Computed values

| formula | space group | case | experiment | method | result |
|---|---|---|---|---|---|
| CoLu2MnO6 | P21/c, No. 14 | - | saturation moment per atom 0.6 μB (monoclinic double perovskite, ceramic, in a saturating field, 0.5 K, pulsed-field extraction magnetometry) | DFT-HSE06 | largest atomic moment 2.68 μB; magnetisation 0.66 T |
| As5P3PdPt3 | R3, No. 146 | - | - | DFT-r2SCAN | bulk modulus 156 GPa |
| BiCs3S4 | Pnma, No. 62 | - | - | r²SCAN+rVV10 | formation energy -1.02 eV per atom |
| Au4Ba | P63/mmc, No. 194 | - | - | DFT-r2SCAN | volume 30.3 Å³ per atom |
| KPtS4V(001) | P42/mnm, No. 136 | slab: large | - | the study of adsorption in HSE06+D4 (starting from r²SCAN+rVV10's structures) | adsorption energy of H by HSE06+D4 0.25 eV |
| Li11Nb4O16 | Cm, No. 8 | - | - | DFT-r2SCAN | density 3.88 g/cm³; cohesive energy 5.40 eV/atom |
| BiLiSe2 | R-3m, No. 166 | - | - | DFT-r2SCAN | formation energy -0.82 eV per atom |
| CaZnPbAs2 | R3m | - | - | rev-vdW-DF2 | net magnetic moment 0.00 μB per atom |
| O2SeSr2Zn | R3m, No. 160 | - | - | DFT-r2SCAN | electronic permittivity by r2SCAN 4.42 |
| Mo2Nb2O11 | P-1, No. 2 | Cu in an interstitial position (Cu_i) | - | DFT-r2SCAN | volume that one added Cu atom takes up 5.0 Å³; change of the cell's net moment with one Cu atom added 0.95 μB |
| HfRu8Si7 | P4/mmm, No. 123 | - | - | DFT-r2SCAN | shear modulus 105 GPa; Young's modulus 278 GPa |
| BeGa2O7Sm2 | P-421m, No. 113 | - | - | DFT-r2SCAN | density 6.25 g/cm³ |